Relaxed structures from a DFT study of Se on F's site in AlF3 (R-3c)

They can include metastable forms and reference structures, such as a clean host or a free molecule. Learned potentials proposed many of the starting structures, and made any amorphous part.

A periodic cell (Al16F47Se, charge +3), relaxed in r2SCAN with forces of up to 0.25 eV/Å left:
64
Lattice="-4.884 -8.4593 0 -9.768 0 0 -4.884 -2.8198 -8.323" pbc="T T T"
F -11.603 -5.759 -7.371
F -14.179 -9.864 -7.334
F -11.192 -8.203 -7.336
F -16.066 -8.117 -7.299
F -8.752 -7.434 -7.299
F -13.61 -7.335 -7.251
F -6.983 -5.631 -7.337
F -8.808 -3.879 -7.274
F -11.231 -3.174 -7.266
F -6.297 -3.192 -7.288
F -13.635 -3.846 -7.062
F -9.319 -10.015 -6.995
Al -11.981 -4.463 -6.357
Al -14.62 -8.483 -6.313
Al -7.385 -4.251 -6.269
Al -9.816 -8.313 -6.229
F -15.662 -9.631 -5.288
F -5.883 -4.738 -5.297
F -8.297 -8.859 -5.17
F -13.233 -8.816 -5.219
F -15.097 -7.167 -5.169
F -10.211 -6.931 -5.237
F -13.18 -5.256 -5.239
F -8.353 -5.278 -5.187
F -7.63 -2.817 -5.201
Se -4.226 -2.825 -5.193
F -10.769 -9.353 -5.108
F -10.783 -4.47 -5.115
Al -14.699 -5.784 -4.18
Al -12.267 -9.843 -4.133
Al -9.737 -5.616 -4.091
Al -16.86 -9.639 -4.047
F -4.431 -4.086 -3.407
F -3.862 -1.788 -3.336
F -8.719 -6.768 -3.166
F -11.868 -8.466 -3.06
F -13.642 -6.662 -3.098
F -11.178 -5.981 -3.097
F -6.312 -5.896 -3.078
F -9.295 -4.236 -3.07
F -11.223 -2.468 -3.145
F -6.292 -2.447 -3.119
F -8.801 -1.759 -3.125
F -6.713 -8.341 -3.036
Al -9.742 -2.841 -2.056
Al -12.199 -7.036 -2.049
Al -7.347 -6.976 -2.036
Al -4.962 -2.837 -2.005
F -8.305 -8.167 -1.084
F -5.903 -4.024 -1.129
F -10.775 -3.877 -1.051
F -3.474 -3.193 -1.144
F -10.778 -7.395 -1.024
F -12.652 -5.636 -1.039
F -7.899 -5.64 -1.044
F -8.303 -3.113 -0.999
F -10.184 -1.404 -1.036
F -5.304 -1.414 -1.046
F -13.246 -8.076 -0.933
F -5.909 -7.254 -0.95
Al -4.966 -8.44 -0.075
Al -9.744 -8.438 -0.026
Al -7.347 -4.304 -0.05
Al -12.197 -4.238 -0.029

A periodic cell (Al38F113Se, charge +3), relaxed in r2SCAN with forces of up to 0.14 eV/Å left:
152
Lattice="0 0 -12.4844 7.326 9.8692 4.1615 12.21 -1.4099 -4.1615" pbc="T T T"
F 12.658 -0.147 -15.348
Al 12.149 1.554 -14.56
F 6.315 0.328 -13.55
F 11.195 0.47 -13.479
F 13.663 0.976 -13.504
F 8.745 1.06 -13.543
F 11.806 2.882 -13.505
Al 4.909 0.004 -12.512
Al 9.693 0.018 -12.471
Al 12.231 4.282 -12.43
F 10.809 -1.046 -11.452
F 5.297 1.407 -11.469
F 8.344 3.127 -11.496
F 5.905 3.915 -11.469
F 8.308 -0.358 -11.445
F 3.413 -0.343 -11.394
F 10.191 1.383 -11.441
F 3.454 3.154 -11.449
F 13.248 3.164 -11.429
F 10.794 3.88 -11.429
F 15.667 3.952 -11.404
F 12.682 5.665 -11.417
F 15.648 7.402 -11.448
F 18.14 8.083 -11.44
Al 4.92 2.847 -10.462
Al 9.754 2.789 -10.426
Al 17.029 7.007 -10.433
Al 12.212 7.063 -10.392
Al 14.651 2.946 -10.313
Se 0.669 -0.002 -9.357
F 6.86 -0.011 -9.37
F 11.827 0.041 -9.394
F 3.868 1.692 -9.43
F 8.739 1.706 -9.401
F 13.646 1.78 -9.359
F 6.298 2.474 -9.387
F 11.184 2.481 -9.358
F 9.272 4.17 -9.404
F 6.312 5.946 -9.386
F 11.19 5.919 -9.425
F 8.761 6.682 -9.362
F 16.782 8.451 -9.368
F 4.427 4.184 -9.347
F 14.163 4.299 -9.312
F 16.062 5.993 -9.346
F 13.625 6.758 -9.317
F 11.739 8.447 -9.325
Al 7.309 1.393 -8.353
Al 9.767 5.519 -8.405
Al 12.212 1.46 -8.296
Al 4.878 5.622 -8.337
Al 14.627 5.681 -8.273
Al 2.666 1.651 -8.206
F 1.009 1.025 -7.506
F 10.293 6.924 -7.372
F 3.407 0.348 -7.331
F 8.299 0.317 -7.305
F 13.2 0.346 -7.267
F 5.851 1.077 -7.312
F 10.768 1.065 -7.297
F 7.756 2.792 -7.323
F 12.658 2.838 -7.261
F 10.778 4.507 -7.318
F 5.893 4.555 -7.306
F 15.67 4.596 -7.275
F 8.356 5.286 -7.294
F 5.308 7.049 -7.309
F 15.081 7.069 -7.253
F 13.182 8.792 -7.267
F 2.968 2.947 -7.187
F 13.204 5.34 -7.233
F 8.341 8.846 -7.057
Al 9.993 8.224 -6.359
Al 9.722 0.015 -6.273
Al 7.326 4.171 -6.294
Al 4.902 0.011 -6.219
Al 12.201 4.242 -6.228
Al 14.629 8.453 -6.216
Al 19.448 8.461 -6.14
F 6.319 7.982 -5.259
F 6.316 -0.309 -5.195
F 11.181 -0.281 -5.177
F 4.421 1.447 -5.243
F 9.326 1.423 -5.23
F 14.218 1.411 -5.192
F 6.302 3.139 -5.236
F 11.196 3.169 -5.193
F 8.749 3.895 -5.225
F 13.621 3.904 -5.166
F 6.912 5.576 -5.228
F 16.655 5.626 -5.179
F 11.741 5.679 -5.209
F 18.506 7.327 -5.23
F 13.623 7.382 -5.179
F 8.789 7.471 -5.224
F 16.081 8.122 -5.186
F 3.865 3.972 -5.136
F 11.197 8.179 -5.135
Al 4.883 2.842 -4.163
Al 9.745 2.831 -4.191
Al 14.67 2.834 -4.177
Al 7.278 6.898 -4.175
Al 12.244 7.021 -4.104
Al 17.054 7.028 -4.13
F 7.785 8.608 -3.388
F 10.788 1.719 -3.162
F 2.795 0.005 -3.121
F 7.758 0.004 -3.132
F 5.883 1.748 -3.149
F 13.243 2.42 -3.112
F 3.457 2.484 -3.114
F 8.344 2.481 -3.133
F 10.196 4.223 -3.12
F 15.067 4.214 -3.104
F 5.334 4.257 -3.13
F 13.214 5.94 -3.096
F 8.371 6.031 -3.134
F 10.781 6.713 -3.114
F 15.638 6.711 -3.101
F 5.916 6.756 -3.086
F 12.616 8.463 -3.095
F 17.53 8.457 -3.121
Al 2.439 1.431 -2.085
Al 7.311 1.415 -2.114
Al 4.875 5.635 -2.064
Al 9.805 5.629 -2.058
Al 14.653 5.63 -2.055
F 6.893 2.817 -1.068
F 3.878 4.552 -1.05
F 8.768 4.565 -1.071
F 6.329 5.311 -1.055
F 9.344 7.057 -1.054
F 8.736 9.506 -1.14
F 3.841 1.042 -1.028
F 13.655 4.562 -1.011
F 11.22 5.328 -1.008
F 16.092 5.287 -1.044
F 14.22 7.055 -1.033
F 11.169 8.844 -1.049
F 16.086 8.802 -1.045
F 1.412 0.365 -0.943
Al 19.45 8.455 -0.104
Al 7.34 4.218 -0.036
Al 9.767 8.447 0.004
Al 14.635 8.473 -0.007
F 7.778 5.617 1.016
F 10.787 7.401 1.035
F 8.32 8.113 1.025
F 5.893 7.389 1.051
F 13.213 8.147 1.057
Al 7.334 6.994 2.052
F 6.946 8.411 3.151

A periodic cell (Al16F47Se, charge +2, atomic moments summing to 0.8 μB), relaxed in r2SCAN with forces of up to 0.24 eV/Å left:
64
Lattice="-4.884 -8.4593 0 -9.768 0 0 -4.884 -2.8198 -8.323" pbc="T T T"
F -11.625 -5.739 -7.371
F -14.199 -9.871 -7.317
F -11.178 -8.175 -7.345
F -16.066 -8.113 -7.314
F -13.614 -7.358 -7.259
F -8.757 -7.399 -7.305
F -6.95 -5.635 -7.328
F -8.774 -3.882 -7.279
F -6.272 -3.196 -7.268
F -13.596 -3.876 -7.208
F -11.211 -3.198 -7.237
F -9.293 -9.951 -7.099
Al -14.638 -8.479 -6.298
Al -12.057 -4.464 -6.327
Al -7.358 -4.256 -6.253
Al -9.792 -8.33 -6.225
F -15.704 -9.607 -5.296
F -13.185 -5.43 -5.268
F -10.817 -9.342 -5.162
F -13.26 -8.821 -5.204
F -15.118 -7.169 -5.161
F -10.235 -6.93 -5.244
F -8.382 -5.276 -5.206
F -5.931 -4.756 -5.246
F -7.651 -2.819 -5.201
Se -4.106 -2.821 -5.201
F -8.305 -8.669 -5.128
F -10.823 -4.491 -5.106
Al -12.24 -9.842 -4.151
Al -14.677 -5.769 -4.18
Al -7.171 -9.634 -4.076
Al -9.755 -5.619 -4.107
F -4.407 -4.148 -3.305
F -11.204 -2.442 -3.174
F -3.824 -1.762 -3.192
F -11.834 -8.464 -3.073
F -13.645 -6.695 -3.092
F -8.728 -6.739 -3.148
F -11.182 -5.985 -3.089
F -6.3 -5.922 -3.066
F -9.316 -4.228 -3.088
F -6.268 -2.447 -3.14
F -8.767 -1.758 -3.12
F -6.738 -8.359 -3.032
Al -12.202 -7.045 -2.053
Al -9.755 -2.822 -2.076
Al -7.339 -6.989 -2.036
Al -4.928 -2.835 -2.026
F -8.319 -8.149 -1.065
F -5.905 -3.992 -1.127
F -10.792 -3.872 -1.077
F -3.468 -3.181 -1.099
F -10.191 -1.395 -1.05
F -13.238 -8.092 -0.98
F -10.788 -7.407 -1.011
F -12.648 -5.638 -1.04
F -7.871 -5.639 -1.041
F -8.323 -3.131 -1.012
F -5.309 -1.424 -1.032
F -5.911 -7.287 -0.949
Al -4.929 -8.444 -0.053
Al -9.756 -8.456 -0.005
Al -7.338 -4.289 -0.046
Al -12.202 -4.232 -0.027

A periodic cell (Al16F47Se, charge +2, atomic moments summing to 0.8 μB), relaxed in r2SCAN with forces of up to 0.14 eV/Å left:
64
Lattice="-4.884 -8.4593 0 -9.768 0 0 -4.884 -2.8198 -8.323" pbc="T T T"
Al -17.066 -7.072 -8.303
F -13.502 -3.984 -7.476
F -11.22 -8.198 -7.381
F -9.325 -9.932 -7.255
F -14.182 -9.836 -7.29
F -16.058 -8.135 -7.261
F -11.629 -5.769 -7.313
F -6.906 -5.66 -7.268
F -8.754 -3.861 -7.289
F -6.228 -3.238 -7.271
F -11.172 -3.073 -7.26
F -8.708 -7.465 -7.216
F -13.619 -7.335 -7.235
Al -12.022 -4.351 -6.466
Al -9.855 -8.431 -6.309
Al -7.348 -4.24 -6.255
Al -14.63 -8.452 -6.242
F -15.699 -9.55 -5.194
F -10.84 -9.455 -5.241
F -8.404 -9.14 -5.151
F -13.26 -8.801 -5.161
F -10.167 -7.064 -5.22
F -15.059 -7.046 -5.168
F -8.378 -5.3 -5.236
F -13.303 -4.983 -5.241
F -10.819 -4.555 -5.204
F -7.7 -2.82 -5.197
Se -3.945 -2.829 -5.2
F -5.965 -4.649 -5.149
Al -9.748 -5.652 -4.155
Al -12.226 -9.859 -4.143
Al -4.97 -5.676 -4.086
Al -16.897 -9.738 -3.924
F -8.726 -6.763 -3.164
F -13.6 -6.645 -3.168
F -11.158 -2.567 -3.152
F -11.789 -8.444 -3.122
F -6.733 -8.324 -3.078
F -11.175 -5.966 -3.133
F -9.298 -4.268 -3.104
F -4.436 -4.175 -3.134
F -6.22 -2.409 -3.131
F -8.738 -1.785 -3.099
F -6.341 -5.898 -3.017
F -3.719 -1.665 -2.92
Al -12.182 -7.029 -2.088
Al -9.724 -2.872 -2.062
Al -7.355 -6.993 -2.022
Al -4.892 -2.795 -1.979
F -8.315 -8.151 -1.071
F -13.248 -8.088 -1.093
F -5.927 -3.946 -1.092
F -10.229 -1.409 -1.117
F -10.754 -7.375 -1.048
F -5.928 -7.329 -0.971
F -12.619 -5.638 -1.038
F -7.905 -5.638 -1.036
F -10.758 -3.899 -1.026
F -3.482 -3.189 -0.968
F -8.313 -3.13 -1.005
F -5.346 -1.407 -0.964
Al -14.664 -8.486 -0.091
Al -9.726 -8.409 -0.012
Al -7.356 -4.284 -0.044

A periodic cell (Al16F47Se, charge +5), relaxed in r2SCAN with forces of up to 0.30 eV/Å left:
64
Lattice="-4.884 -8.4593 0 -9.768 0 0 -4.884 -2.8198 -8.323" pbc="T T T"
Al -14.67 -11.224 -8.315
Al -9.824 -11.236 -8.275
Al -16.989 -7.168 -8.19
Al -12.239 -7.201 -8.237
F -8.774 -7.427 -7.378
F -7.05 -5.647 -7.367
F -14.089 -9.857 -7.349
F -16.027 -8.267 -7.301
F -8.894 -3.907 -7.251
F -6.362 -3.189 -7.299
F -11.279 -3.047 -7.265
F -9.323 -9.908 -7.157
F -11.277 -8.241 -7.201
F -13.689 -7.265 -7.223
F -11.651 -5.766 -7.233
F -13.688 -3.917 -7.213
Al -12.179 -4.323 -6.547
Al -14.534 -8.521 -6.305
Al -7.401 -4.199 -6.281
Al -9.798 -8.441 -6.239
F -15.535 -9.707 -5.32
F -5.949 -4.72 -5.266
F -13.175 -8.735 -5.206
F -8.261 -8.661 -5.19
F -15.203 -7.24 -5.186
F -10.181 -6.939 -5.247
F -8.392 -5.232 -5.162
F -7.713 -2.785 -5.225
F -10.677 -9.465 -5.066
F -13.218 -5.053 -5.012
F -11.155 -4.139 -5.019
F -3.318 -2.598 -4.467
Al -16.845 -9.49 -4.292
Al -12.211 -9.834 -4.206
Al -5.173 -5.858 -4.183
Al -9.617 -5.754 -4.055
Se -12.465 -3.977 -3.425
F -13.695 -6.661 -3.163
F -11.265 -5.936 -3.218
F -4.62 -4.29 -3.163
F -6.317 -2.504 -3.162
F -11.214 -2.438 -3.179
F -11.824 -8.467 -3.078
F -6.483 -5.994 -3.063
F -9.436 -4.256 -3.069
F -8.749 -1.78 -3.131
F -6.831 -8.466 -2.993
F -8.794 -6.861 -3.035
Al -12.271 -7.107 -2.057
Al -9.592 -2.799 -1.965
Al -7.386 -7.082 -1.917
Al -5.289 -2.823 -1.871
F -3.507 -2.773 -1.914
F -12.671 -5.426 -1.227
F -8.375 -8.277 -1.062
F -10.882 -3.796 -1.104
F -13.263 -8.037 -0.962
F -10.811 -7.318 -1.039
F -5.926 -7.324 -0.959
F -7.901 -5.688 -0.963
F -8.19 -3.176 -0.988
F -10.119 -1.398 -1.032
F -5.492 -1.403 -0.957
F -5.857 -4.105 -0.933

A periodic cell (Al16F47Se, charge +5), relaxed in r2SCAN with forces of up to 0.36 eV/Å left:
64
Lattice="-4.884 -8.4593 0 -9.768 0 0 -4.884 -2.8198 -8.323" pbc="T T T"
F -11.384 -8.192 -7.383
F -13.658 -7.224 -7.402
F -11.682 -5.696 -7.396
F -14.27 -9.884 -7.26
F -9.426 -9.859 -7.253
F -8.787 -7.49 -7.269
F -6.899 -5.74 -7.271
F -8.658 -3.9 -7.3
F -6.138 -3.284 -7.299
F -11.163 -3.272 -7.243
F -16.117 -8.277 -7.074
Se -17.216 -10.061 -6.842
Al -14.367 -8.349 -6.339
Al -10.064 -8.291 -6.292
Al -7.251 -4.311 -6.207
Al -11.951 -4.634 -6.124
F -13.064 -3.094 -5.973
F -8.226 -9.091 -5.403
F -16.034 -10.129 -5.331
F -10.292 -6.906 -5.278
F -5.761 -4.699 -5.293
F -7.606 -2.847 -5.261
F -13.146 -8.846 -5.235
F -13.112 -5.483 -5.199
F -8.307 -5.339 -5.197
F -10.732 -9.42 -5.138
F -15.001 -7.221 -5.14
F -10.683 -4.438 -5.033
Al -14.626 -5.713 -4.127
Al -9.67 -5.654 -4.094
Al -7.323 -1.489 -4.132
Al -2.36 -1.399 -3.74
F -8.865 -1.838 -3.251
F -6.716 -8.386 -3.151
F -8.751 -6.906 -3.235
F -6.357 -5.906 -3.188
F -4.381 -4.246 -3.211
F -3.918 -1.761 -3.211
F -11.141 -6.013 -3.094
F -11.249 -2.687 -3.078
F -6.33 -2.553 -3.121
F -11.884 -8.561 -3
F -13.649 -6.748 -2.974
F -9.221 -4.335 -3.024
Al -7.348 -6.927 -2.159
Al -12.126 -7.073 -2.103
Al -9.714 -2.922 -2.087
Al -4.915 -2.907 -2.123
F -10.268 -1.424 -1.183
F -8.182 -8.129 -1.093
F -5.889 -7.179 -1.115
F -7.913 -5.601 -1.144
F -5.85 -4.016 -1.095
F -3.438 -3.201 -1.131
F -8.273 -3.01 -1.066
F -5.226 -1.465 -1.059
F -10.779 -7.49 -0.95
F -10.733 -3.968 -0.986
F -12.562 -5.79 -0.863
F -13.197 -8.289 -0.599
Al -5.145 -8.444 -0.275
Al -7.344 -4.228 -0.191
Al -2.48 -4.184 -0.066
Al -4.687 -0.074 -0.097

A periodic cell (Al16F47Se, charge +5), relaxed in r2SCAN with forces of up to 0.34 eV/Å left:
64
Lattice="-4.884 -8.4593 0 -9.768 0 0 -4.884 -2.8198 -8.323" pbc="T T T"
Al -12.077 -7.11 -8.276
F -11.093 -8.271 -7.311
F -8.763 -7.272 -7.314
F -6.898 -5.573 -7.329
F -11.215 -3.282 -7.314
F -14.26 -9.926 -7.218
F -16.05 -8.065 -7.198
F -13.508 -7.418 -7.233
F -13.802 -3.901 -7.169
F -8.804 -3.933 -7.221
F -6.141 -3.014 -7.188
F -9.197 -10.083 -7.117
F -11.528 -5.795 -7.14
Al -14.576 -8.475 -6.249
Al -9.781 -8.092 -6.201
Al -11.84 -4.418 -6.154
Al -7.548 -4.429 -6.164
Se -4.825 -2.859 -5.835
F -10.633 -9.57 -5.27
F -5.835 -4.621 -5.345
F -12.638 -2.724 -5.345
F -13.166 -8.912 -5.186
F -8.366 -8.586 -5.245
F -14.947 -7.077 -5.16
F -13.13 -5.202 -5.204
F -7.596 -2.917 -5.177
F -15.652 -9.561 -5.103
F -10.36 -6.94 -5.083
F -8.328 -5.493 -5.078
F -10.596 -4.406 -4.977
Al -7.351 -9.515 -4.212
Al -14.551 -5.764 -4.058
Al -7.411 -1.446 -4.038
Al -9.733 -5.658 -3.95
F -6.308 -5.975 -3.153
F -4.465 -4.201 -3.25
F -6.22 -2.454 -3.164
F -3.675 -1.818 -3.225
F -11.753 -8.48 -3.134
F -8.851 -1.857 -3.074
F -6.784 -8.449 -2.995
F -13.575 -6.754 -3.014
F -8.78 -6.844 -3.046
F -11.196 -5.882 -3.013
F -9.159 -4.279 -2.97
Al -4.801 -2.853 -2.054
Al -12.096 -7.059 -2.037
Al -7.327 -6.977 -2.032
Al -9.475 -2.984 -1.851
F -7.744 -5.56 -1.06
F -3.318 -3.225 -1.146
F -10.27 -1.51 -1.115
F -5.151 -1.407 -1.093
F -13.077 -8.261 -1.022
F -10.682 -7.406 -1.041
F -5.8 -7.239 -1.036
F -10.676 -3.931 -1.036
F -5.798 -3.923 -1.029
F -8.174 -8.095 -0.905
F -12.602 -5.743 -0.909
F -8.131 -2.993 -0.8
Al -14.633 -8.497 -0.419
Al -9.71 -8.463 -0.015
Al -12.142 -4.257 -0.016

A periodic cell (Al16F47Se, charge +4, atomic moments summing to 0.7 μB), relaxed in r2SCAN with forces of up to 0.26 eV/Å left:
64
Lattice="-4.884 -8.4593 0 -9.768 0 0 -4.884 -2.8198 -8.323" pbc="T T T"
Al -7.36 -7.013 -8.3
Al -12.242 -4.175 -8.293
Al -9.933 -11.223 -8.224
Al -14.603 -11.136 -8.24
Al -12.183 -7.113 -8.22
F -11.698 -5.584 -7.39
F -13.715 -3.934 -7.355
F -11.285 -3.022 -7.372
F -14.179 -9.773 -7.251
F -16.073 -8.07 -7.304
F -8.784 -7.393 -7.278
F -6.98 -5.592 -7.282
F -9.304 -9.907 -7.204
F -11.214 -8.16 -7.236
F -13.649 -7.24 -7.209
F -8.882 -3.873 -7.228
F -6.428 -3.113 -7.233
Al -14.68 -8.402 -6.241
Al -9.775 -8.435 -6.214
Al -7.39 -4.218 -6.212
F -15.786 -9.531 -5.224
F -10.779 -9.49 -5.17
F -13.286 -8.743 -5.171
F -10.192 -6.981 -5.175
F -5.896 -4.615 -5.19
F -10.823 -4.46 -5.153
F -7.785 -2.815 -5.165
F -8.351 -8.723 -5.13
F -15.202 -7.092 -5.118
F -13.167 -5.428 -5.127
F -8.348 -5.291 -5.133
Se -12.351 -4.042 -4.416
Al -12.242 -9.831 -4.199
Al -5.145 -5.758 -4.053
Al -7.287 -9.474 -4.005
Al -9.626 -5.735 -4.038
F -11.232 -5.913 -3.169
F -4.452 -4.225 -3.221
F -11.248 -2.435 -3.243
F -3.824 -1.758 -3.156
F -11.831 -8.417 -3.119
F -6.318 -2.446 -3.126
F -8.793 -1.723 -3.12
F -8.768 -6.816 -2.996
F -13.735 -6.687 -3.021
F -6.483 -5.832 -2.974
F -9.372 -4.224 -3.037
F -6.735 -8.284 -2.945
Al -12.199 -7.034 -2.069
Al -4.966 -2.806 -2.062
Al -9.779 -2.735 -2.06
Al -7.361 -6.96 -1.883
F -10.714 -7.351 -1.088
F -5.961 -3.942 -1.089
F -3.547 -3.129 -1.062
F -10.265 -1.281 -1.094
F -8.309 -8.183 -0.976
F -12.623 -5.641 -1.043
F -10.807 -3.764 -1.049
F -5.675 -1.409 -0.957
F -13.037 -8.364 -0.936
F -5.876 -7.216 -0.916
F -7.928 -5.564 -0.945
F -8.225 -2.784 -0.938

A periodic cell (Al38F113Se, charge +4, atomic moments summing to 0.7 μB), relaxed in r2SCAN:
152
Lattice="0 0 -12.4844 7.326 9.8692 4.1615 12.21 -1.4099 -4.1615" pbc="T T T"
F 12.637 -0.06 -15.625
Al 12.154 1.394 -14.6
F 6.311 0.291 -13.567
F 11.197 0.303 -13.556
F 13.629 1.025 -13.542
F 8.752 1.075 -13.549
F 11.794 2.783 -13.529
F 16.167 5.321 -13.501
Al 9.748 0.016 -12.509
Al 4.961 0.137 -12.469
Al 12.235 4.183 -12.494
F 3.395 -0.254 -11.581
F 10.818 -1.061 -11.479
F 8.325 -0.316 -11.457
F 10.217 1.397 -11.464
F 8.334 3.155 -11.455
F 10.796 3.88 -11.456
F 12.668 5.605 -11.473
F 5.333 1.472 -11.412
F 3.445 3.13 -11.394
F 13.259 3.122 -11.429
F 5.89 3.95 -11.398
F 15.676 3.981 -11.384
F 15.624 7.353 -11.398
F 18.04 8.109 -11.394
Al 12.208 6.975 -10.471
Al 12.146 -1.366 -10.367
Al 9.775 2.801 -10.435
Al 4.896 2.885 -10.377
Al 17.033 7.017 -10.355
Al 14.663 2.96 -10.298
F 6.861 0.017 -9.394
F 11.844 0.054 -9.399
F 3.804 1.735 -9.37
F 8.758 1.74 -9.395
F 9.298 4.249 -9.408
F 11.166 5.906 -9.445
F 13.675 1.786 -9.327
F 6.281 2.489 -9.326
F 11.198 2.51 -9.349
F 4.442 4.244 -9.304
F 14.127 4.313 -9.316
F 6.398 6.03 -9.317
F 16.042 5.963 -9.307
F 13.537 6.771 -9.295
F 8.901 7.061 -9.329
F 11.406 8.425 -9.326
F 16.666 8.429 -9.321
Al 7.343 1.405 -8.351
Al 9.763 8.462 -8.374
Al 12.22 1.445 -8.301
Al 9.839 5.493 -8.307
Al 4.919 5.661 -8.279
Al 14.601 5.675 -8.258
Al 2.497 1.773 -8.206
F 3.442 0.353 -7.426
F 1.106 0.971 -7.414
F 10.273 7.046 -7.439
F 8.3 8.741 -7.4
F 8.313 0.312 -7.308
F 5.891 1.046 -7.301
F 10.778 1.057 -7.306
F 7.783 2.806 -7.315
F 5.924 4.561 -7.293
F 8.37 5.333 -7.311
F 15.043 7.084 -7.266
F 13.156 8.822 -7.305
F 13.212 0.3 -7.246
F 12.677 2.809 -7.243
F 10.806 4.509 -7.245
F 15.592 4.555 -7.23
F 13.185 5.332 -7.212
F 5.339 7.057 -7.229
F 3.015 2.958 -7.144
Al 9.744 -0.004 -6.273
Al 7.35 4.184 -6.285
Al 14.646 8.501 -6.261
Al 4.971 0.018 -6.197
Al 12.244 4.194 -6.192
F 4.45 1.447 -5.259
F 6.339 -0.367 -5.181
F 11.237 -0.317 -5.242
F 9.333 1.405 -5.235
F 6.33 3.15 -5.226
F 11.213 3.152 -5.172
F 8.775 3.905 -5.238
F 6.89 5.595 -5.224
F 16.585 5.616 -5.156
F 11.798 5.658 -5.168
F 8.835 7.289 -5.189
F 13.608 7.421 -5.206
F 18.493 7.379 -5.248
F 6.321 8.056 -5.171
F 16.052 8.135 -5.204
F 11.149 8.219 -5.198
F 13.656 3.866 -5.149
F 3.898 4.011 -5.13
Se 9.657 8.602 -4.361
Al 9.748 2.802 -4.188
Al 4.91 2.866 -4.171
Al 17.032 7.05 -4.168
Al 14.643 2.775 -4.116
Al 7.082 6.879 -4.088
Al 12.385 6.913 -4.068
F 2.865 0.006 -3.18
F 3.452 2.521 -3.167
F 10.766 6.717 -3.191
F 7.767 8.426 -3.234
F 7.751 -0.004 -3.123
F 10.745 1.718 -3.146
F 5.882 1.755 -3.141
F 13.204 2.432 -3.114
F 8.318 2.502 -3.146
F 10.164 4.236 -3.145
F 15.106 4.184 -3.076
F 5.327 4.258 -3.095
F 8.295 5.998 -3.122
F 15.623 6.708 -3.098
F 12.58 8.431 -3.128
F 17.51 8.447 -3.138
F 13.245 5.868 -3.025
F 5.761 6.742 -3.022
Al 2.5 1.447 -2.153
Al 7.327 1.427 -2.109
Al 4.793 5.594 -2
Al 9.752 5.568 -2.049
Al 14.72 5.589 -2.008
F 3.942 1.085 -1.119
F 11.224 5.277 -1.076
F 9.369 7.053 -1.111
F 11.166 8.842 -1.124
F 8.745 9.5 -1.141
F 1.647 0.03 -1.006
F 2.014 2.709 -0.987
F 6.875 2.804 -1.024
F 3.848 4.474 -1.01
F 13.702 4.506 -0.997
F 8.726 4.567 -1.03
F 6.28 5.311 -0.998
F 14.238 7.018 -0.997
F 16.11 8.783 -1.022
Al 7.306 4.226 0.019
Al 14.672 8.437 0.031
Al 9.764 8.456 -0.048
Al 19.367 8.462 0.022
F 5.855 7.379 1.001
F 10.778 7.38 0.985
F 8.319 8.137 0.984
F 7.789 5.66 1.083
F 13.186 8.14 1.088
Al 7.262 7.085 2.012
F 6.851 8.513 3.054
